Calculated properties

We ran PET-OMat-S (machine-learned potential) on CuAu-I ordered In0.5Ga0.5As (P-4m2) and found that its transverse acoustic velocity vT in polycrystalline form is 2.358 km/s and its Debye temperature from elastic wave velocities is 261.2 K.
When ordered Ta0.5Nb0.5N (Imm2) is calculated with GGA-PBE, the transverse acoustic velocity vT in polycrystalline form is 4.601 km/s and the Debye temperature from elastic wave velocities is 681.2 K.
We ran PET-OMat-S (machine-learned potential) on ordered AgIn0.5Ga0.5Te2 (Aem2) and found that its transverse acoustic velocity vT in polycrystalline form is 1.502 km/s and its Debye temperature from elastic wave velocities is 155.6 K.
We ran GGA-PBE on Si2CO6 (C2) and found that its transverse acoustic velocity vT in polycrystalline form is 4.803 km/s and its Debye temperature from elastic wave velocities is 715.2 K.
When hexagonal diamond Si (P6_3/mmc) is calculated with modified Tersoff (force field), the transverse acoustic velocity vT in polycrystalline form is 5.443 km/s and the Debye temperature from elastic wave velocities is 660.1 K. Experiment gives Si (Fd-3m) a Debye temperature of 640 K. Experiment gives Si (diamond, Fd-3m) a transverse speed of sound of 5845 m/s (298 K).
We ran GGA-PBE on Al2AsBi (P3m1) (remark: doubtful: the k-mesh, or the interpolation on it, may be too coarse) and found that its transverse acoustic velocity vT in polycrystalline form is 2.182 km/s and its Debye temperature from elastic wave velocities is 238.6 K.
When cubic BaTiO3 (Pm-3m) is calculated with GGA-PBEsol, the transverse acoustic velocity vT in polycrystalline form is 4.341 km/s and the Debye temperature from elastic wave velocities is 616.5 K. When BaTiO3 (P4mm) is measured, the transverse speed of sound is 3160 m/s (298 K, poled ceramic, constant D).
We ran GGA-PBEsol on Cs2AgYCl6 (Fm-3m) (remark: doubtful) and found that its transverse acoustic velocity vT in polycrystalline form is 1.393 km/s and its Debye temperature from elastic wave velocities is 151.3 K.
We ran GGA-PBEsol on TaAs (P6_3/mmc) and found that its transverse acoustic velocity vT in polycrystalline form is 2.981 km/s and its Debye temperature from elastic wave velocities is 383.4 K.
When ZnTe (P6_422) is calculated with LDA, the transverse acoustic velocity vT in polycrystalline form is 2.208 km/s and the Debye temperature from elastic wave velocities is 251.4 K. Experiment gives ZnTe (F-43m) a Debye temperature of 223 K.
When Ga3ScO6 (R32) is calculated with GFN1-xTB (tight binding), the transverse acoustic velocity vT in polycrystalline form is 2.531 km/s and the Debye temperature from elastic wave velocities is 392.7 K.
When ordered AlAs0.75Sb0.25 (R3m) is calculated with GGA-PBEsol, the transverse acoustic velocity vT in polycrystalline form is 3.053 km/s and the Debye temperature from elastic wave velocities is 348.5 K.
When ordered Ta0.5Nb0.5C (Imm2) is calculated with GGA-PBEsol, the transverse acoustic velocity vT in polycrystalline form is 3.420 km/s and the Debye temperature from elastic wave velocities is 507.1 K.
When GaB2N2P (P3m1) is calculated with GGA-PBEsol, the transverse acoustic velocity vT in polycrystalline form is 5.366 km/s and the Debye temperature from elastic wave velocities is 832.5 K.
When In4P3As (I-42m) is calculated with LDA, the transverse acoustic velocity vT in polycrystalline form is 2.528 km/s and the Debye temperature from elastic wave velocities is 285.2 K.
When AgTlSe (Pnma) is calculated with GGA-PBEsol, the transverse acoustic velocity vT in polycrystalline form is 1.242 km/s and the Debye temperature from elastic wave velocities is 145.9 K.
We ran PBE+D3(BJ) on Cu (Fm-3m) and found that its transverse acoustic velocity vT in polycrystalline form is 2.603 km/s and its Debye temperature from elastic wave velocities is 386.0 K. When it is measured, the transverse speed of sound is 2325 m/s (fcc) and the Debye temperature is 343 K (compiled low-temperature limit).
We ran GGA-PBEsol on SrY2CoO5 (Immm) and found that its transverse acoustic velocity vT in polycrystalline form is 3.260 km/s and its Debye temperature from elastic wave velocities is 464.3 K.
We ran GGA-PBE on zinc blende InN and found that its transverse acoustic velocity vT in polycrystalline form is 2.807 km/s and its Debye temperature from elastic wave velocities is 371.2 K. In experiments on InN (P63mc), the Debye temperature is 660 K (calorimetric, fit over narrow temperature range, heat capacity Debye fit).
When ordered Sn0.25Ge0.5Si0.25O2 (Pmmn) is calculated with MACE-MPA-0 (machine-learned potential), the transverse acoustic velocity vT in polycrystalline form is 4.616 km/s and the Debye temperature from elastic wave velocities is 709.0 K.
When InAl2Sb3 (P3m1) is calculated with GGA-PBEsol, the transverse acoustic velocity vT in polycrystalline form is 2.327 km/s and the Debye temperature from elastic wave velocities is 245.7 K.
When ZrVMo2 (P2/m) is calculated with r²SCAN, the transverse acoustic velocity vT in polycrystalline form is 2.375 km/s and the Debye temperature from elastic wave velocities is 314.2 K.
We ran GGA-PBEsol on cubic SrZrO3 (Pm-3m) and found that its transverse acoustic velocity vT in polycrystalline form is 4.204 km/s and its Debye temperature from elastic wave velocities is 575.9 K.
When SnHgSTe (Pmm2) is calculated with LDA, the transverse acoustic velocity vT in polycrystalline form is 1.338 km/s and the Debye temperature from elastic wave velocities is 150.3 K.